Calculated properties

Crystal & Symmetry & Case & Method & Remark & Highest phonon wavenumber at q = 0 (without LO–TO splitting) [cm^-1] & experiment \\
\hline
Pb2SeTe & P4mm & -0.5% uniaxial strain along [001] & PBEsol & without LO-TO splitting & 97 & - \\
HgMg3S3Se & P3m1, No. 156 & - & PET-OMat-S+D3(BJ) (machine-learned potential) & without LO-TO splitting & 376 & - \\
Ta4CN3 & Pm-3m, No. 221 & - & SevenNet-l3i5 (machine-learned potential) & without LO-TO splitting & 541 & - \\
SnPtS2Se2 & P2/m, No. 10 & - & MACE-MPA-0+D3(BJ) (machine-learned potential) & without LO-TO splitting & 300 & - \\
alpha-Sn & Fd-3m & - & r2SCAN & without LO-TO splitting & 190 & Sn (diamond cubic (alpha-Sn), Fd-3m): highest zone-centre phonon 198 cm⁻¹ (film, 300 K, Raman spectroscopy) \\
YN (yttrium nitride) & Fm-3m, No. 225 & using the InN cell parameters & r2SCAN & without LO-TO splitting & 290 & - \\
MoS2 (molybdenum disulfide) & - & nanosheet, in-plane εxx = εyy = +2% & PBEsol & without LO-TO splitting & 463 & - \\
Ba4TlCdSn2 & R-3m & - & SevenNet-0 (machine-learned potential) & without LO-TO splitting & 59 & - \\
ZnF2 (zinc fluoride) & P3121, No. 152 & - & PBEsol & without LO-TO splitting & 529 & ZnF2 (P42/mnm): highest zone-centre phonon 522 cm⁻¹ (polarized Raman scattering at room temperature) \\
Co5Pd2 & C2/m, No. 12 & - & EAM (force field) & without LO-TO splitting & 281 & - \\
Cd6S3Te2Se & P31m & - & Stillinger-Weber (force field) & without LO-TO splitting & 353 & - \\
Sr2ZrSnO6 & C2/m & - & rigid-ion Morse (force field) & without LO-TO splitting & 899 & - \\
MgZnO2 & Cm, No. 8 & - & PBEsol & without LO-TO splitting & 546 & - \\
ZrTiO4 & P-4m2 & at 10 GPa & PET-OMat-S (machine-learned potential) & without LO-TO splitting & 690 & ZrTiO4 (zirconium titanate, Zr/Ti disordered, Pbcn) at ambient pressure: highest zone-centre phonon 790 cm⁻¹ (powder, Raman spectroscopy) \\
anatase HfO2 & I41/amd & +1% biaxial strain in the (001) plane & r2SCAN & without LO-TO splitting & 641 & unstrained HfO2 (monoclinic, P21/c): highest zone-centre phonon 774 cm⁻¹ (highest Raman-active mode, Raman spectroscopy) \\
Hg6S5Se & P3m1, No. 156 & - & PET-MAD-S 1.6 (machine-learned potential) & without LO-TO splitting & 274 & - \\
As4O3S3 & C2, No. 5 & - & MACE-MPA-0+D3(BJ) (machine-learned potential) & without LO-TO splitting & 676 & - \\
Ti2SnO6 & C222, No. 21 & using the SnGe2O6 cell parameters & SevenNet-l3i5 (machine-learned potential) & without LO-TO splitting & 1063 & - \\
HfS2 & P21/c & - & PBE & without LO-TO splitting & 392 & HfS2 (P-3m1): highest zone-centre phonon 336 cm⁻¹ (single crystal, Raman scattering) \\
hcp Al & P63/mmc & - & PET-OMat-S (machine-learned potential) & without LO-TO splitting & 286 & - \\
pyrite-type iridium diselenide & - & - & PET-OMAD-S (machine-learned potential) & without LO-TO splitting & 237 & - \\
Mg5HgSTe5 & Cm, No. 8 & - & PET-OMat-S (machine-learned potential) & without LO-TO splitting & 296 & - \\
ZrPCl & P3m1, No. 156 & biaxial ε∥ = -1.2%, (0001) plane & PET-OMAD-S+D3(BJ) (machine-learned potential) & without LO-TO splitting & 357 & - \\
LuInGa2O6 & Cm, No. 8 & - & SevenNet-l3i5 (machine-learned potential) & without LO-TO splitting & 666 & - \\
chalcopyrite copper gallium diselenide & - & +1% strain along the [001] axis, no transverse cell relaxation & PET-OMAD-S+D3(BJ) (machine-learned potential) & without LO-TO splitting & 250 & unstrained CuGaSe2 (chalcopyrite, I-42d): highest zone-centre phonon 273 cm⁻¹ (single crystal, E mode, Raman) \\
Al2SbAs & P-4m2, No. 115 & - & r2SCAN & without LO-TO splitting & 366 & - \\
CdZnS2 & P3m1, No. 156 & using the CdZnSe2 cell parameters & Stillinger-Weber (force field) & without LO-TO splitting & 393 & - \\
TaNbN2 & Imm2 & - & SevenNet-l3i5 (machine-learned potential) & without LO-TO splitting & 484 & - \\
NaLiMn2Se4 & Pm, No. 6 & - & MACE-MPA-0 (machine-learned potential) & without LO-TO splitting & 315 & - \\
NaZnO4 & P2/m, No. 10 & - & PBEsol & without LO-TO splitting & 1044 & - \\
AlB3N2Sb2 & Cm, No. 8 & - & PET-MAD-S 1.6 (machine-learned potential) & without LO-TO splitting & 1234 & - \\
delafossite YCuO2 & R-3m & +1% uniaxial strain along [0001] & PBE & without LO-TO splitting & 640 & - \\